First-principles data

Formula; Symmetry; System; Functional; Remark; Result; observed
SnMo6S8; P2/m, #10; -; r²SCAN; -; "crystal density 5.96 g/cm^3; energy relative to the most stable decomposition products 247 meV per atom; crystal binding energy relative to isolated atoms 4.58 eV atom⁻¹; electronic density of states at the Fermi level N(EF) 0.38 per eV per atom"; -
PbSiF6; R-3, #148; -; r²SCAN; -; energy relative to the most stable decomposition products -54 meV per atom; -
TmPtP; P-6m2; -; r²SCAN; 4f moments left out; magnetic moment per atom 0.00 μB per atom; -
Tl2Cu2SiSe4; Ibam; -; r²SCAN+rVV10; -; magnetic moment per atom 0.00 μB per atom; -
H3C–Si(NH)–O–Si–OCH3 dimer on a surface strained by +1.5%; -; -; VASP (PBE, initial state); -; "shift of the oxygen 1s core level 0.24 eV; left-atom Si 2p core level shift 0.30 eV"; -
Ce(TeO3)2; P21/c, #14; -; HSE; -; theoretical bandgap 2.73 eV; -
Ta5Ga3; I4/mcm, #140; -; r²SCAN; -; theoretical bandgap 0.00 eV; -
Ir3In2Ga2; P4/mmm, #123; -; r²SCAN; -; formation energy -0.37 eV atom⁻¹; -
NaSrSb; P4/nmm; interstitial H; r²SCAN, against HSE06's band edges; -; "donor ionization energy 1.16 eV; interstitial hydrogen acceptor energy EA − EV 0.40 eV; ionization energy of the deepest defect level, measured from the nearer band edge 0.40 eV"; -
TbRhSi3; I4mm; -; r²SCAN; -; V/N 16.9 A^3/atom; -
Ce:{Lu9Y3}[Sc8](Al12)O48; -; -; ΔSCF with PBEsol; -; emission photon energy 2.562 eV; -
CsOH; Pnma; -; r²SCAN; -; formation energy -1.38 eV atom⁻¹; CsOH (Cmcm): formation enthalpy -1.41 eV/atom (298 K)
Ti5Nb5Ge6; P-6, #174; -; GGA-PBEsol; -; V/N 16.1 A^3/atom; -
GeSe(0001) surface; R-3m, #166; -; r²SCAN+D4; -; E_surf 0.11 J/m^2; -
surface with F–Si(NH)–S–Si–CN dimers; -; -; VASP (PBE, initial state); -; "shift of the nitrogen 1s core level -0.71 eV; left-atom Si 2p core level shift 0.56 eV; shift in 2p binding energy of the Si atom on the right 0.65 eV"; -
Ba2YO3F; P4/nmm; -; r²SCAN; -; B0 83 GPa; -
NpO3; C2/m, #12; -; r²SCAN; -; formation energy -2.86 eV atom⁻¹; -
T1-Mo5Si3(101) surface; -; -; r²SCAN+rVV10; -; E_vac − EF 4.52 eV; -
NaZnZr2F11; C2/m, #12; -; r²SCAN; -; V/N 14.2 A^3/atom; volume 13.96 Å³/atom (293 K, diffraction)
Pb2CdF6; Immm; -; r²SCAN; -; magnetic moment per atom 0.00 μB per atom; -
crystal of GaN grown under hydrogen at 10^0 bar, anion share 1 and a temperature of 1100 °C, with magnesium doping of 10^19 per cm³; -; -; our DFT code (r²SCAN); hydrogen from H2 or its compound with the anion, whichever gives it the lower chemical potential; "Fermi level EF at T = 300 K 0.124 eV; acceptor energy level 0.218 eV"; -
Dy5Pd2Tl; I4/mcm, #140; -; r²SCAN; -; V/N 25.5 A^3/atom; -
BaLuCu4(0001) surface; P6/mmm, #191; -; r²SCAN; -; E_vac − EF 1.85 eV; -
Dy2NiCu2Si5; P4mm, #99; -; r²SCAN; -; formation energy -0.58 eV atom⁻¹; -